{"formula": "Y4SbBi3", "sg": "P2/c, monoclinic", "case": "substitutional Te on the Bi site (Te_Bi) (site 3 of 3), x_Te = 16.7%", "xc": "r2SCAN meta-GGA", "density of states within about 0.4 eV of the Fermi energy [states/eV per atom]": 0.200}
{"formula": "Zr3TaWC5", "sg": "R3m, rhombohedral", "case": "substitutional vanadium on the Zr site (site 3 of 3), substituted fraction x = 1/12", "xc": "r2SCAN meta-GGA", "cell parameter a [Å]": 3.232, "length of lattice vector c [Å]": 39.46, "⟨d⟩ from the doped site to its 6 NNs [Å]": 2.251, "atomic volume change ΔΩ/Ω0 [%]": -1.077}
{"formula": "Cu3S2Cl2", "sg": "I213", "xc": "MACE-MPA-0 (machine-learned potential)", "VRH Poisson's ratio": 0.380, "longitudinal acoustic velocity (polycrystalline average) [km/s]": 4.073, "transverse wave speed cT in a polycrystalline solid [km/s]": 1.790, "Debye temperature derived from elastic moduli [K]": 217.5}
{"formula": "TiPtS2Se2", "sg": "Pm, monoclinic", "case": "neutral Li in an interstitial position (Li_i), 24-atom host supercell", "xc": "HSE06 hybrid DFT", "calculated largest spacing between adjacent energy levels near the Fermi level [eV]": 0.946, "calculated energy gap between occupied and unoccupied states [eV]": 0.000}
{"formula": "Sc3RhAu2", "sg": "P4/mmm, tetragonal", "xc": "PET-OMat-S (machine-learned potential)", "mean atomic volume [Å3/atom]": 18.7}
{"formula": "Ti2V4W3", "sg": "P-3m1, trigonal", "xc": "DFT (PBEsol)", "calculated band-gap energy [eV]": 0.00}
{"formula": "BaPdCuGa2", "sg": "P4/nmm", "case": "(110) surface, 10.9 Å film", "xc": "HSE06 hybrid DFT", "density of states within about 0.2 eV of the Fermi energy [states/eV per atom]": 0.412}
{"formula": "SrCaNI", "sg": "P-6m2", "case": "S substituting for I (next to 6 Ca), 1 in 8", "xc": "TASK", "total spin moment ms of the cell [μB]": 1, "largest atomic spin magnetic moment [μB]": 0.250}
{"formula": "ZrCuGe", "sg": "I4/mmm", "xc": "PET-OMAD-S (machine-learned potential)", "C44 [GPa]": 70.82, "VRH Poisson's ratio": 0.256}
{"formula": "PdAl2", "sg": "Fm-3m, cubic", "case": "substitutional Pt on the Al site (Pt_Al), substituted fraction x = 1/32", "xc": "HSE06 hybrid DFT", "remark": "doubtful", "ΔE_sub [eV]": 0.39}
{"formula": "V4W3Mn", "sg": "P4/mmm", "case": "(110) surface, 10.6 Å film", "xc": "r2SCAN+rVV10", "density of states within about 0.2 eV of the Fermi energy [states/eV per atom]": 0.783}
{"formula": "Sc3Zr3MnSb2", "sg": "P-62m", "case": "Re substituting for Mn, 25% Re", "xc": "HSE06 hybrid DFT", "density of states within about 0.4 eV of the Fermi energy [states/eV per atom]": 0.587, "spin polarization ratio near the Fermi energy [%]": 39.54, "total spin moment ms of the cell [μB]": 9.332, "largest atomic spin magnetic moment [μB]": 3.966}
{"formula": "Ge3Si4C3", "sg": "Cm, monoclinic", "xc": "DFT (PBEsol)", "density of states within about 0.4 eV of the Fermi energy [states/eV per atom]": 0.162}
{"formula": "NbNi3", "sg": "R-3m, rhombohedral", "xc": "r2SCAN meta-GGA", "ΔHf [eV per atom]": -0.24, "experiment": "NbNi3 (Pmmn): formation enthalpy = -130 kJ/mol (give or take 0.049, by calorimetry)"}
{"formula": "Rh4ZnGe2", "sg": "P4/mmm, tetragonal", "case": "substitutional Li on the Zn site (Li_Zn), substituted fraction x = 1/4", "xc": "DFT (PBEsol)", "density of states within about 0.4 eV of the Fermi energy [states/eV per atom]": 0.396}
{"formula": "Sc4PtCu2Ga", "sg": "R-3m, rhombohedral", "case": "substitutional Y on the Sc site (Y_Sc) (14-fold site), substituted fraction x = 1/16", "xc": "DFT (PBEsol)", "ΔE_sub [eV]": 0.24}